Simulation summary

crystal, symmetry, system, method, remark, result, measured
NbLiO3, "C2/m, #12", -, HSE06@PBE, -, calculated band-gap energy 5.61 eV, "NbLiO3 (phase not stated): band gap = 4.19 eV (6 K, indirect, optical absorption)"
PtHfGe2, "Pmn21, #31", -, PET-OMAD-S (machine-learned potential), -, softest optical mode frequency at q = 0 (negative if unstable) 54.69 cm-1, -
MoTe2, -, 2D form, SevenNet-0+D3(BJ) (machine-learned potential), without LO-TO splitting, highest-frequency Γ mode without LO–TO splitting 250 cm-1, -
ZnAgLa2Sb4, "P-4m2, #115", "biaxially strained by -3% in the (001) plane, cell otherwise fixed", RPBE, -, density of states within about 0.2 eV of the Fermi energy 0.214 states/eV per atom; E_strained − E_unstrained 22.63 meV atom⁻¹; average in-plane stress (tensile positive) -4.742 GPa, -
MoWS4, "Pmma, #51", under 1 GPa, optB88-vdW, -, hole eff. mass (directional harmonic avg.) 0.649 m_e, -
hexagonal MgCsCl3, -, uniaxially strained by +0.75% along [0001], r²SCAN+rVV10, -, cell volume per atom 27.4 A^3/atom, -
KNaPbN2, P-4m2, +0.75% uniaxial strain along [110], DFT-PBE, -, mean strain normal to the load axis -0.120 %, -
Bi2Te2S, "R-3m, #166", (0001)-plane biaxial strain: +0.8%, DFT-HSE06, -, calculated lowest direct bandgap 0.351 eV, "unstrained Bi2Te2S (R-3m): band gap = 0.22 eV (polycrystal, from the Seebeck coefficient against temperature)"